Calculated properties

With DFT (PBEsol), we obtain for luzonite-type Ga3InP4 a longitudinal acoustic velocity (polycrystalline average) of 5.683 km s⁻¹, a transverse sound velocity vt of the polycrystalline aggregate of 3.250 km s⁻¹ and a ΘD (elastic) of 387.6 K.
Calculations on B2 TiRu (Pm-3m) with PET-OMAD-S (machine-learned potential) yield a longitudinal acoustic velocity (polycrystalline average) of 6.259 km s⁻¹, a transverse sound velocity vt of the polycrystalline aggregate of 3.429 km s⁻¹ and a ΘD (elastic) of 471.1 K.
Calculations on Li2ZnGe (F-43m) with PET-OMat-S (machine-learned potential) yield a longitudinal acoustic velocity (polycrystalline average) of 4.702 km s⁻¹, a transverse sound velocity vt of the polycrystalline aggregate of 2.802 km s⁻¹ and a ΘD (elastic) of 377.8 K.
Calculations on Ga4PSb3 (P-43m) with PET-OMAD-S (machine-learned potential) yield a longitudinal acoustic velocity (polycrystalline average) of 4.192 km s⁻¹, a transverse sound velocity vt of the polycrystalline aggregate of 2.364 km s⁻¹ and a ΘD (elastic) of 263.7 K.
Calculations on C4Si3Ti (P-4m2) (+1% equibiaxial strain in (001)) with DFT (PBEsol) yield a longitudinal acoustic velocity (polycrystalline average) of 9.859 km s⁻¹, a transverse sound velocity vt of the polycrystalline aggregate of 5.409 km s⁻¹ and a ΘD (elastic) of 805.0 K.
With PET-OMAD-S (machine-learned potential), we obtain for Heusler Cu2GaSc a longitudinal acoustic velocity (polycrystalline average) of 4.688 km s⁻¹, a transverse sound velocity vt of the polycrystalline aggregate of 2.232 km s⁻¹ and a ΘD (elastic) of 308.8 K.
Experiment gives unstrained SnO2 (P42/mnm) a longitudinal speed of sound of 6.91 km/s (polycrystal, ultrasonic). Experiment gives unstrained SnO2 (cassiterite, P42/mnm) a transverse speed of sound of 3.4 km/s. Experiment gives unstrained SnO2 (rutile, P42/mnm) a Debye temperature of 563 K. Calculations on rutile tin dioxide (P4_2/mnm) (+2.25% equibiaxial strain in (001)) with DFT (PBEsol) yield a longitudinal acoustic velocity (polycrystalline average) of 6.410 km s⁻¹, a transverse sound velocity vt of the polycrystalline aggregate of 3.572 km s⁻¹ and a ΘD (elastic) of 509.4 K.
Calculations on AlIn3P4 (P-43m) with PET-OMAD-S (machine-learned potential) yield a longitudinal acoustic velocity (polycrystalline average) of 5.102 km s⁻¹, a transverse sound velocity vt of the polycrystalline aggregate of 2.732 km s⁻¹ and a ΘD (elastic) of 314.7 K.